Formula  Space group  System  Theory  Remark  Result  lab value
GaPO4  C2221  -  MACE-MPA-0 (machine-learned potential)  -  ΔHf -2.3 eV atom⁻¹  GaPO4 (trigonal, P3121): formation enthalpy = -1413 kJ/mol
trigonal K3LiCr2O8  P-3m1, #164  -  PBEsol  without LO-TO splitting  ω_max(Γ) 986 cm-1  -
hexagonal HgMg2S3  P6_3mc, #186  -  MACE-MPA-0 (machine-learned potential)  -  elastic stiffness c44 14.53 GPa  -
trigonal In3GaSb2As2  P3m1, #156  -  PBEsol  -  cell volume per atom 30 Å3/atom  -
monoclinic Mg5ZnO6  C2/m, #12  -1.2% (001) biaxial strain  PBEsol  -  cell volume per atom 9 Å3/atom  -
rhombohedral In2GaAlO6  R3, #146  +1.5% (10-10) biaxial strain  PBE  -  computed minimum direct energy gap 2.166 eV  -
tetragonal La3TiAl2O9  P4/mmm, #123  -  PBEsol  -  density of states within about 0.4 eV of the Fermi energy 0.192 states/eV per atom; DOS spin polarization near EF 30.14 %; maximum local spin moment 0.490 μB  -
rhombohedral Sc2I3Br3  R3, #146  -  vdW-DF-cx  without LO-TO splitting  ω_max(Γ) 279 cm-1  -
ZnO  F-43m  -3% uniaxial strain along [111]  RPBE  -  strain-induced change in total energy 4.766 meV per atom; σ (uniaxial, tension positive) -4.511 GPa  -
trigonal Mo2STe3  P3m1, #156  -2% (0001) biaxial strain  HSE06  -  computed electronic band gap 0.8 eV  -
monoclinic InGaAs2  Cm, #8  -  r2SCAN  -  computed electronic band gap 0.3 eV  Ga0.5In0.5As (alloy): band gap = 0.8 eV (polycrystal, 100 K, direct, n = 5e16 to 2.5e18 cm-3, photoconductivity)
tetragonal Ba2VRuO6  P4/mmm, #123  -  PET-OMat-S (machine-learned potential)  -  elastic stiffness c44 94.06 GPa  -
rhombohedral GaBO3  R-3c, #167  at the lattice parameters of AlBO3  GW (G₀W₀@PBE)  -  computed electronic band gap 7.6 eV  -
orthorhombic NdOCl  Cmme, #67  -  PBE  doubtful  electron band mass 7.94 m_e  -
HfTiSe4  P-4m2  -  PBE  -  volumetric mass density 6.590 g/cm^3; average nearest-neighbor distance ⟨dNN⟩ 2.627 angstrom; lattice parameter a 4.542 angstrom; lattice parameter c 6.622 angstrom; average of the 2 shortest interatomic distances from the Se site 2.627 angstrom  -
orthorhombic LiPb  Pmmn, #59  -  r2SCAN  -  density of states within about 0.4 eV of the Fermi energy 0.352 states/eV per atom  -
InAlSn2O6  R3  -0.5% biaxial strain in the (0001) plane  PBEsol  -  electron band mass 1.34 m_e  -
defect stannite ZnGa2S4  -  -  PBEsol+D3  doubtful: it includes the strain energy of another functional's geometry  ΔE relative to I-4 5.05 meV per atom  -
tetragonal BaGa2ZrO6  P4/mmm, #123  at the lattice parameters of BaAl2ZrO6  PW91  -  electron band mass 0.56 m_e  -
tetragonal Ba2LiInO4  P4/mmm, #123  -  HSE06@PBE  -  computed electronic band gap 2.6 eV  -
rhombohedral MgCdTe2  R3m, #160  -  PBE  -  electron band mass 0.12 m_e  -
LiO  P42/mmc  -  MACE-MPA-0 (machine-learned potential)  -  cell volume per atom 11 Å3/atom  LiO (P63/mmc): volume = 8.47 Å³/atom (diffraction)
hexagonal V2SbTe  P-6m2, #187  -  PET-OMat-S (machine-learned potential)  not the ground state  cell volume per atom 21 Å3/atom  -
LiCdPO4  I-4  -0.8% biaxial strain in the (110) plane  PBE  -  computed electronic band gap 3.2 eV  -